Computed values

cubic Laves phase GdRh₂, (111)-oriented surface, terminated by a half layer of Rh over Gd; r²SCAN; vertical relaxation of surface rhodium (negative towards the centre of the slab): -0.08 Å
ZnBeSe2 (space group Cm), (30-1) surface, ending in Se over Zn2Be2Se3, from the bulk band edges; HSE06; VBM depth below vacuum: 6.25 eV
As₄CdGa₄S (space group R3m), fluorine incorporated on the sulfur sublattice; r2SCAN with HSE06 band edges; (1+/1-) charge transition level above the VBM: 0.92 eV; (1+/1-) charge transition level below the CBM: 0.32 eV
aluminium diboride (space group P6/mmm), boron vacancy hopping, path: the easiest; r2SCAN on a learned potential's paths; migration barrier E_m: 1.92 eV
cubic perovskite lanthanum titanium trioxide, (211)-oriented surface, terminated by a half layer of O over LaTiO; r²SCAN; γ_surf: 1.48 J m-2
Ba₄Bi₂O (space group I4mm), bismuth interstitial; HSE06 (remark: further charges may be stable); (3+/1+) charge transition level above the VBM: 0.10 eV; (3+/1+) charge transition level below the CBM: 0.97 eV; (1+/0) charge transition level above the VBM: 0.26 eV; (1+/0) charge transition level below the CBM: 0.81 eV; (0/1-) charge transition level above the VBM: 0.34 eV; (0/1-) charge transition level below the CBM: 0.73 eV
CCa₃Ir₂ (space group C2/c), (101)-oriented surface, terminated by Ca over Ir; r²SCAN; γ_surf: 0.98 J m-2
GeNiTi (space group Pnma), (210)-oriented surface, terminated by Ge over Ti; r²SCAN; vertical relaxation of surface germanium (negative towards the centre of the slab): 0.09 Å
Ge₆Mn₆Sc (space group P6/mmm), (101̄0)-oriented surface, terminated by ScMn₂Ge₂ over 2 Ge and, on the other side, terminated by 2 Ge over 4 Mn; r²SCAN; avg. surface energy γ_s: 1.44 J m-2; isotropic part of the mean tensile surface stress: 0.2 N/m
SrMgSbF (space group P4/nmm), (100) surface, ending in SrMgSbF over SrMgSbF; r²SCAN; vertical relaxation of surface strontium (negative towards the centre of the slab): -0.37 Å; vertical relaxation of surface magnesium (negative towards the centre of the slab): 0.06 Å; vertical relaxation of surface antimony (negative towards the centre of the slab): 0.12 Å; vertical relaxation of surface fluorine (negative towards the centre of the slab): -0.42 Å
4H-carborundum, pair made of beryllium incorporated on the silicon sublattice and boron incorporated on the carbon sublattice; HSE06 (remark: B_C–Be_Si can rearrange into a lower defect); binding energy E_b for (B(C)-Be(Si))[1-] from B(C)[0] + Be(Si)[1-] (energy cost of separating the pair): 1.71 eV; binding energy E_b for (B(C)-Be(Si))[2-] from B(C)[1-] + Be(Si)[1-] (energy cost of separating the pair): 0.23 eV; binding energy E_b for (B(C)-Be(Si))[3-] from B(C)[1-] + Be(Si)[2-] (energy cost of separating the pair): -1.65 eV
Co₆MgP₄ (space group P6̄m2), neutral magnesium vacancy, Mg-rich; r²SCAN; defect formation energy: 1.22 eV
orthorhombic nickel monosilicide (space group Pnma), dilute limit of Bi doping; r²SCAN (remark: it replaces Si; with a chemical potential of -0.31 eV for the replaced atom); heat of solution ΔH_sol from the pure element: 2.61 eV
barium tetragermanate (space group P321), iron incorporated on the germanium sublattice, Wyckoff position 1a (0, 0, 0); r2SCAN with HSE06 band edges (remark: further charges may be stable); (1+/0) charge transition level above the VBM: 1.91 eV; (1+/0) charge transition level below the CBM: 3.29 eV; (0/1-) charge transition level above the VBM: 2.46 eV; (0/1-) charge transition level below the CBM: 2.74 eV
Cu₂O₅Y₂ (space group Pna2₁); r²SCAN; heat of formation: -2.46 eV atom⁻¹; vs lab value: formation enthalpy -2210 kJ/mol (powder, 298.15 K)
β-Si3N4 (space group P63/m), Mg on Si's site next to P on Si's site; HSE06; metastable (1-/2-) charge transition level above the VBM: 5.68 eV; metastable (1-/2-) charge transition level below the CBM: 0.10 eV; metastable (2-/3-) charge transition level above the VBM: 4.25 eV; metastable (2-/3-) charge transition level below the CBM: 1.53 eV